With MACE-MPA-0 (machine-learned potential), we obtain for TiWRu<sub>2</sub> [Pmma] (remark: without LO-TO splitting) a highest zone-center phonon frequency of 299 cm-1.
Calculations on hcp Fe [P63/mmc] (+1.5% biaxial strain in the (0001) plane) with MEAM (force field) (remark: without LO-TO splitting) yield a highest zone-center phonon frequency of 258 cm-1.
Calculations on LuPrSn<sub>6</sub> [P4/mmm] with SevenNet-0 (machine-learned potential) (remark: without LO-TO splitting) yield a highest zone-center phonon frequency of 80 cm-1.
Calculations on SrAl<sub>2</sub>HfO<sub>6</sub> [I-42m] with MACE-MPA-0 (machine-learned potential) (remark: without LO-TO splitting) yield a highest zone-center phonon frequency of 745 cm-1.
Calculations on AlBSb<sub>2</sub> [R3m] with GGA-PBEsol (remark: without LO-TO splitting) yield a highest zone-center phonon frequency of 550 cm-1.
Calculations on TiSiC<sub>2</sub> [P6<sub>3</sub>mc] (under an applied pressure of 8 GPa) with GGA-PBE (remark: without LO-TO splitting) yield a highest zone-center phonon frequency of 816 cm-1.
Calculations on chalcopyrite ZnSnP<sub>2</sub> [I-42d] with GGA-PBEsol (remark: without LO-TO splitting) yield a highest zone-center phonon frequency of 350 cm-1.
With PET-OMat-S (machine-learned potential), we obtain for Be3PbS2Se2 [R3m] (remark: without LO-TO splitting) a highest zone-center phonon frequency of 531 cm-1.
With DFT-LDA, we obtain for hexagonal CdSe (remark: without LO-TO splitting) a highest zone-center phonon frequency of 192 cm-1.
With SevenNet-l3i5 (machine-learned potential), we obtain for HfNb<sub>2</sub>VO<sub>8</sub> [Cmmm] (remark: without LO-TO splitting) a highest zone-center phonon frequency of 729 cm-1.
Calculations on PbCdSe<sub>2</sub> [R-3m] with GGA-PBEsol (remark: without LO-TO splitting) yield a highest zone-center phonon frequency of 152 cm-1.
With GGA-PBEsol, we obtain for LiBS<sub>2</sub> [R3m] (remark: without LO-TO splitting) a highest zone-center phonon frequency of 944 cm-1.
With GGA-PBEsol, we obtain for B2 AlIr [Pm-3m] (remark: without LO-TO splitting) a highest zone-center phonon frequency of 294 cm-1.
Calculations on Sn<sub>11</sub>Si [Cm] with GGA-PBE (remark: without LO-TO splitting) yield a highest zone-center phonon frequency of 293 cm-1.
Calculations on cubic Ag<sub>2</sub>O (ε<sub>biax</sub> = +1.6% in the (001) plane) with MACE-MPA-0+D3(BJ) (machine-learned potential) (remark: without LO-TO splitting) yield a highest zone-center phonon frequency of 523 cm-1. Experimentally, unstrained Ag2O (Pn-3m) has a highest zone-centre phonon of 540 cm⁻¹ (powder, 300 K, far-infrared absorption).
Calculations on Tl [P63/mmc] (+1% biaxial strain in the (0001) plane) with r²SCAN (remark: doubtful: the k-mesh, or the interpolation on it, may be too coarse; without LO-TO splitting) yield a highest zone-center phonon frequency of 84 cm-1.
Calculations on Ga2SiTe [P3m1] (+2% biaxial strain in the (0001) plane) with DFT-LDA (remark: without LO-TO splitting) yield a highest zone-center phonon frequency of 358 cm-1.
Calculations on Na<sub>3</sub>Ag<sub>2</sub>F<sub>5</sub> [R-3m] with SevenNet-l3i5 (machine-learned potential) (remark: without LO-TO splitting) yield a highest zone-center phonon frequency of 347 cm-1.
With GGA-PBE, we obtain for a freestanding sheet of NbSSe (remark: without LO-TO splitting) a highest zone-center phonon frequency of 359 cm-1.
With DFT-LDA, we obtain for Sb<sub>2</sub>Se<sub>2</sub>Te [R3m] (remark: without LO-TO splitting) a highest zone-center phonon frequency of 194 cm-1.
Calculations on Li<sub>6</sub>O<sub>2</sub>ClBr [P4/mmm] (ε<sub>biax</sub> = -1% in the (001) plane) with DFT-LDA (remark: without LO-TO splitting) yield a highest zone-center phonon frequency of 583 cm-1.
Calculations on Si3C5 [P-43m] (-2.25% biaxial strain in the (001) plane, other dimensions held) with GGA-PBE (remark: without LO-TO splitting) yield a highest zone-center phonon frequency of 928 cm-1.
Calculations on wurtzite InN [P6<sub>3</sub>mc] with vdW-DF-cx (remark: without LO-TO splitting) yield a highest zone-center phonon frequency of 557 cm-1. In experiments on InN (F-43m), the highest zone-centre phonon is 457 cm⁻¹ (film, Raman scattering).
Calculations on YBiCr<sub>2</sub>O<sub>6</sub> [R3] with PET-OMat-S (machine-learned potential) (remark: without LO-TO splitting) yield a highest zone-center phonon frequency of 612 cm-1.